Formula & Symmetry & System & Method & Calculated band gap [eV] & expt. \\
\hline
Bi2O3 & Fd-3m & - & HSE06@PBE & 3.88 & Bi2O3 (α): band gap = 2.85 eV (indirect) \\
elpasolite Cs$_2$KScCl$_6$ & - & lattice fixed to that of Cs$_2$KHoCl$_6$ & GGA-PBEsol & 4.04 & - \\
SnSi$_2$O$_6$ & #21 & - & DFT-LDA & 3.32 & - \\
PbMg5SeTe5 & P3m1 & - & GGA-PBE & 1.51 & - \\
MoTe2 & Pnnm & - & WC & 0.00 & MoTe2 (2H (alpha), P63/mmc): band gap = 0.96 eV (77 K, scanning tunneling spectroscopy) \\
YSc$_6$N$_7$ & #12 & under biaxial strain of +2% in the (010) plane & TPSS & 0.00 & - \\
rock-salt CsCl & Fm-3m & -1% uniaxial strain along [111] & GW (G0W0@PBE) & 7.59 & unstrained CsCl (Pm-3m): band gap = 8.0 eV \\
Si$_2$GeN$_4$ & #11 & - & HSE06@PBE & 5.22 & - \\
Na6MnCl8 & Fm-3m & - & PBE0 & 5.96 & - \\
AuPd$_3$In$_4$ & #156 & - & DFT-LDA & 0.00 & - \\
ordered Ta$_{0.5}$Nb$_{0.5}$O$_2$ & #31 & - & HSEsol & 0.00 & - \\
W3NbS7Se & P3m1 & - & r2SCAN+D3(BJ) & 0.00 & - \\
hcp platinum & #194 & - & DFT-LDA & 0.00 & Pt (Fm-3m): band gap = 0 eV (a metal, no gap) \\
ordered In$_{0.5}$Al$_{0.5}$N & #156 & under biaxial strain of +1.5% in the (0001) plane, other dimensions fixed & GW (G0W0@PBE) & 1.45 & In0.5Al0.5N (alloy, wurtzite, P63mc): optical gap = 2.56 eV (film, sputtered on sapphire, degenerate n-type 10^20-10^21 cm-3, Burstein-Moss shifted) \\
PdPt$_2$NiSi$_4$ & #6 & [001], [100] shear strain component = +1.5% & GGA-PBEsol & 0.00 & - \\
ordered Hf$_{0.5}$Zr$_{0.5}$O$_2$ & #59 & under biaxial strain of -0.8% in the (001) plane & HSE06@PBE & 6.30 & - \\